First-principles data

Q: What does optB88-vdW give for Hf₂ScMn₃Ge₃ (space group No. 38)?
A: The density of electronic states g(E) within roughly 0.4 eV on either side of the Fermi level is 0.759 states/eV per atom, the near-EF spin polarization is -9.53 % and the maximum atom-resolved spin moment is 2.641 Bohr magnetons.

Experiment gives unstrained SnO2 (rutile, P42/mnm) a highest zone-centre phonon of 782 cm⁻¹ (single crystal, B2g).
Task: estimate the PET-MAD-S 1.6+D3(BJ) (machine-learned potential) result for rutile SnO₂ (+1.2% [001]/[110] shear strain) (remark: without LO-TO splitting).
Answer: top zone-centre optical mode 768 cm^-1

Measurements on unstrained AlSb (zincblende, F-43m) find a band gap of 1.62 eV.
Q: What does TASK give for zinc-blende AlSb (+2% axial strain along [110] at fixed cross-section)?
A: The calculated energy band gap is 2.05 eV.

Q: What does PBEsol give for Ca₂ZnAuN (space group No. 123)?
A: The elastic tensor component C33 is 148.7 GPa, the elastic tensor component C44 is 39.06 GPa, the ħω_p (directional average) is 4.941 eV, the unscreened plasma energy in the basal plane is 4.612 eV, the Drude plasma frequency for light polarized along c is 5.542 eV and the mean ρ0 × λ over crystal directions is 11.95 10⁻¹⁶ Ω m².

Q: What does HSE06 give for HfMo₃C₂N₂ (space group No. 164) (at the lattice parameters of NbMo₃C₂N₂)?
A: The density of electronic states g(E) within roughly 0.2 eV on either side of the Fermi level is 0.144 states/eV per atom.

Task: estimate the WC result for CaLaIr (space group No. 107) (at the lattice parameters of CaLaNi) (remark: doubtful).
Answer: density of electronic states g(E) within roughly 0.2 eV on either side of the Fermi level 0.679 states/eV per atom and average Fermi velocity 2.257 10⁵ m/s

Q: What does PBEsol give for ZnAlPSe (space group No. 160)?
A: The bulk modulus B is 76 GPa.

Task: estimate the r2SCAN result for K₄H₄TeSSe₂ (space group No. 8).
Answer: minimum optical phonon frequency ω_min at the Γ point (imaginary modes negative) 36.35 cm^-1, mean high-frequency relative permittivity 2.996 and n_avg (long-wavelength limit, mean over directions) 1.731

Task: estimate the BEEF-vdW result for CrNiAuPd (space group No. 47).
Answer: magnetic moment 0.84 Bohr magnetons per atom

In the lab, SrRuO3 (GdFeO3-type orthorhombic perovskite, Pnma) shows a saturation moment per atom of 0.32 μB (approximate).
Task: estimate the r2SCAN result for SrRuO₃ (space group No. 140).
Answer: magnetic moment 0.40 Bohr magnetons per atom

Q: What does HSE06 give for Zr₂N (space group No. 164)?
A: The minimum optical phonon frequency ω_min at the Γ point (imaginary modes negative) is 158.7 cm^-1.

Q: What does PBEsol give for Mg₆ZnAl (space group No. 200)?
A: The volume per atom is 20.3 Å3/atom.

Task: estimate the PBEsol result for SrCaHgF₆ (space group No. 44).
Answer: volume per atom 14.5 Å3/atom

Task: estimate the HSE12s result for CsRb₄I₂Cl₃ (space group No. 71).
Answer: effective mass of electrons 0.40 m_0

Q: What does HSE06 give for GeSiN₂O (space group No. 8)?
A: The calculated lowest direct bandgap is 5.640 eV.

When CaO (Fm-3m) is measured, the volume is 13.97 Å³/atom (293 K, diffraction).
Q: What does MACE-MPA-0+D3(BJ) (machine-learned potential) give for B3 CaO?
A: The volume per atom is 18.0 Å3/atom.

Q: What does MACE-MPA-0 (machine-learned potential) give for In4BiSb3 (space group P-43m) (remark: without LO-TO splitting)?
A: The top zone-centre optical mode is 168 cm^-1.

Task: estimate the PBEsol result for RbC₂N₂Br (space group No. 12).
Answer: calculated lowest direct bandgap 5.403 eV

Task: estimate the MS-PBEl result for Sr₃CaO₄ (space group No. 65).
Answer: volume per atom 16.9 Å3/atom

Task: estimate the HSE06 result for Cd₂HgZnSe₄ (space group No. 8) ((001) biaxial strain, ε = -0.8%) (remark: without LO-TO splitting).
Answer: top zone-centre optical mode 206 cm^-1

Q: What does LDA give for Li₂Al₂SSe₃ (space group No. 5)?
A: The formation energy per atom is -1.15 eV per atom.

Q: What does EAM (force field) give for Ti₃W (space group No. 71)?
A: The volume per atom is 17.2 Å3/atom.

Q: What does optB88-vdW give for LuRu₃B₂ (space group No. 191)?
A: The density of electronic states g(E) within roughly 0.2 eV on either side of the Fermi level is 0.612 states/eV per atom.

Task: estimate the WC result for Mg₂LaZnP₃ (space group No. 194) (remark: doubtful: it includes the strain energy of another functional's geometry).
Answer: formation energy per atom -0.80 eV per atom